Simulation summary

crystal & symmetry & system & theory & remark & result & experiment \\
\hline
Cu$_{2}$Pt & No. 12 & lattice parameters set to PtNi$_{2}$ values & DFT (LDA) & - & D(E) averaged from about 0.2 eV below to about 0.2 eV above E$_{F}$ 0.445 states/eV per atom & - \\
rhombohedral Bi & R-3m & -0.5% biaxial strain in the (0001) plane & rSCAN & - & D(E) averaged from about 0.2 eV below to about 0.2 eV above E$_{F}$ 0.082 states/eV per atom; E$_{strained}$ − E$_{unstrained}$ 0.430 meV per atom; mean biaxial stress (tension positive) -0.340 GPa & - \\
O$_{6}$RuSr$_{2}$Zr & No. 12 & -1.5% axial strain in the [100] direction & DFT-PBE & - & D(E) averaged from about 0.2 eV below to about 0.2 eV above E$_{F}$ 0.269 states/eV per atom; spin polarization P close to the Fermi level -98.31 %; maximum site-projected spin moment 1.343 μ_B; E$_{strained}$ − E$_{unstrained}$ 1.789 meV per atom; uniaxial stress (tension positive) -2.892 GPa & - \\
CuKO$_{3}$Y & No. 44 & lattice parameters set to KScCuO$_{3}$ values & DFT-PBE & - & D(E) averaged from about 0.2 eV below to about 0.2 eV above E$_{F}$ 0.146 states/eV per atom & - \\
Au (gold) & - & under 4 GPa pressure & DFT-PBE & - & D(E) averaged from about 0.2 eV below to about 0.2 eV above E$_{F}$ 0.285 states/eV per atom; average band velocity magnitude at E$_{F}$ 13.43 10⁵ m/s & - \\
As$_{2}$Ru$_{2}$Sr & No. 139 & - & DFT-PBEsol & - & D(E) averaged from about 0.2 eV below to about 0.2 eV above E$_{F}$ 0.370 states/eV per atom & - \\
ZnAl2CGe & P3m1 & - & DFT (LDA) & - & D(E) averaged from about 0.2 eV below to about 0.2 eV above E$_{F}$ 0.425 states/eV per atom & - \\
ordered W$_{0.5}$Mo$_{0.5}$N & No. 187 & - & rSCAN & - & D(E) averaged from about 0.2 eV below to about 0.2 eV above E$_{F}$ 0.549 states/eV per atom; average band velocity magnitude at E$_{F}$ 6.211 10⁵ m/s & - \\
MnP (manganese phosphide) & No. 194 & - & DFT-PBE & - & D(E) averaged from about 0.2 eV below to about 0.2 eV above E$_{F}$ 0.811 states/eV per atom; average band velocity magnitude at E$_{F}$ 3.198 10⁵ m/s; spin polarization P close to the Fermi level -18.67 %; maximum site-projected spin moment 1.959 μ_B & MnP (Pnma): ordered moment = 1.29 μB (for Mn, roughly, in the ferromagnetic phase) \\
L12 FePt$_{3}$ & No. 221 & - & LAK & not the ground state & D(E) averaged from about 0.2 eV below to about 0.2 eV above E$_{F}$ 0.508 states/eV per atom; average band velocity magnitude at E$_{F}$ 5.267 10⁵ m/s; spin polarization P close to the Fermi level -35.45 %; maximum site-projected spin moment 3.612 μ_B & ordered moment = 3.3 μB (Cu3Au type, for Fe, 0 K, saturation moment) \\
CoTi$_{2}$ & No. 225 & - & DFT-PBE & - & D(E) averaged from about 0.2 eV below to about 0.2 eV above E$_{F}$ 0.984 states/eV per atom; average band velocity magnitude at E$_{F}$ 2.979 10⁵ m/s; isotropic shear modulus μ (Hill approximation) 14.49 GPa; Hill Young's modulus E$_{H}$ 41.92 GPa; C11 216.0 GPa; C12 88.88 GPa & - \\
ordered Hf$_{0.2}$Zr$_{0.4}$Ti$_{0.4}$N & No. 166 & - & DFT-r2SCAN & - & D(E) averaged from about 0.2 eV below to about 0.2 eV above E$_{F}$ 0.364 states/eV per atom & - \\
HfO$_{6}$RuSr$_{2}$ & No. 87 & - & DFT-r2SCAN & - & D(E) averaged from about 0.2 eV below to about 0.2 eV above E$_{F}$ 0.266 states/eV per atom; spin polarization P close to the Fermi level -100 %; maximum site-projected spin moment 1.477 μ_B & - \\
Cu$_{2}$Li & No. 164 & lattice parameters set to LiAg$_{2}$ values & DFT-PBEsol & - & D(E) averaged from about 0.2 eV below to about 0.2 eV above E$_{F}$ 0.358 states/eV per atom; average band velocity magnitude at E$_{F}$ 8.761 10⁵ m/s & - \\
S$_{2}$Te$_{2}$TiV & No. 156 & - & DFT (LDA) & - & D(E) averaged from about 0.2 eV below to about 0.2 eV above E$_{F}$ 0.682 states/eV per atom; spin polarization P close to the Fermi level -15.75 %; maximum site-projected spin moment 0.246 μ_B & - \\
rock salt scandium monosulfide & No. 225 & +1% (001) biaxial strain & WC & - & D(E) averaged from about 0.2 eV below to about 0.2 eV above E$_{F}$ 0.520 states/eV per atom; average band velocity magnitude at E$_{F}$ 7.354 10⁵ m/s; E$_{strained}$ − E$_{unstrained}$ 3.127 meV per atom; mean biaxial stress (tension positive) 2.687 GPa & - \\
hexagonal close-packed yttrium & - & under 6 GPa pressure & DFT-PBEsol & - & D(E) averaged from about 0.2 eV below to about 0.2 eV above E$_{F}$ 1.785 states/eV per atom & - \\
Pt$_{3}$Se$_{5}$Te & No. 8 & -0.8% (010) biaxial strain & PBE+D3(BJ) & - & D(E) averaged from about 0.2 eV below to about 0.2 eV above E$_{F}$ 0.282 states/eV per atom; E$_{strained}$ − E$_{unstrained}$ 1.227 meV per atom; mean biaxial stress (tension positive) -1.184 GPa & - \\
Sr2TaSnO6 & P4/mmm & - & AM05 & - & D(E) averaged from about 0.2 eV below to about 0.2 eV above E$_{F}$ 0.385 states/eV per atom & - \\
SiSn & Cm & +2% biaxial strain in the (100) plane & DFT-PBEsol & - & D(E) averaged from about 0.2 eV below to about 0.2 eV above E$_{F}$ 0.063 states/eV per atom; E$_{strained}$ − E$_{unstrained}$ 8.278 meV per atom; mean biaxial stress (tension positive) 2.436 GPa & - \\
Au$_{2}$Sb & No. 129 & - & DFT-PBEsol & - & D(E) averaged from about 0.2 eV below to about 0.2 eV above E$_{F}$ 0.443 states/eV per atom & - \\
C$_{3}$NiSb$_{4}$ & No. 121 & under 4 GPa pressure & DFT-r2SCAN & - & D(E) averaged from about 0.2 eV below to about 0.2 eV above E$_{F}$ 0.094 states/eV per atom & - \\
BLaPt$_{3}$ & No. 191 & - & DFT-PBEsol & - & D(E) averaged from about 0.2 eV below to about 0.2 eV above E$_{F}$ 0.488 states/eV per atom & - \\
antiperovskite InNSc$_{3}$ & No. 221 & - & DFT-PBEsol & - & D(E) averaged from about 0.2 eV below to about 0.2 eV above E$_{F}$ 0.462 states/eV per atom & - \\
Ru & Fm-3m & - & r²SCAN+rVV10 & - & D(E) averaged from about 0.2 eV below to about 0.2 eV above E$_{F}$ 1.027 states/eV per atom; average band velocity magnitude at E$_{F}$ 7.112 10⁵ m/s; isotropic shear modulus μ (Hill approximation) 195.9 GPa; Hill Young's modulus E$_{H}$ 493.4 GPa; C11 511.1 GPa; C12 257.6 GPa & Ru (P63/mmc): Young's modulus = 411.88 GPa; Ru (hcp, P63/mmc): shear modulus = 171 GPa (298 K, approximate) \\
Al$_{8}$BaZr & No. 12 & - & DFT-PBEsol & - & D(E) averaged from about 0.2 eV below to about 0.2 eV above E$_{F}$ 0.397 states/eV per atom & - \\
SiC (silicon carbide) & No. 160 & - & GFN1-xTB (tight binding) & - & D(E) averaged from about 0.2 eV below to about 0.2 eV above E$_{F}$ 0.227 states/eV per atom & - \\
CrSi$_{6}$Zr$_{2}$ & No. 21 & - & DFT-PBE & doubtful: the average over energy may be far from the value at the Fermi level itself, and can even change the other way & D(E) averaged from about 0.2 eV below to about 0.2 eV above E$_{F}$ 0.343 states/eV per atom & - \\
CrSe$_{4}$V & No. 65 & under 5 GPa pressure & DFT (LDA) & - & D(E) averaged from about 0.2 eV below to about 0.2 eV above E$_{F}$ 0.846 states/eV per atom; spin polarization P close to the Fermi level 13.02 %; maximum site-projected spin moment 1.353 μ_B & - \\
NiPS$_{3}$ (nickel phosphorus trisulfide) & No. 12 & - & DFT (LDA) & not the ground state & D(E) averaged from about 0.2 eV below to about 0.2 eV above E$_{F}$ 0.639 states/eV per atom; maximum site-projected spin moment 0.000 μ_B & ordered moment = 1.05 μB (for Ni, by neutron diffraction) \\
ordered Zr$_{0.2}$Ti$_{0.8}$N & No. 12 & -3% [010] uniaxial strain, lateral dimensions fixed & DFT-PBEsol & - & D(E) averaged from about 0.2 eV below to about 0.2 eV above E$_{F}$ 0.382 states/eV per atom; E$_{strained}$ − E$_{unstrained}$ 15.31 meV per atom; uniaxial stress (tension positive) -17.28 GPa & - \\
ordered Hf$_{0.5}$Zr$_{0.5}$N & No. 123 & - & DFT-PBEsol & - & D(E) averaged from about 0.2 eV below to about 0.2 eV above E$_{F}$ 0.318 states/eV per atom; average band velocity magnitude at E$_{F}$ 9.892 10⁵ m/s & - \\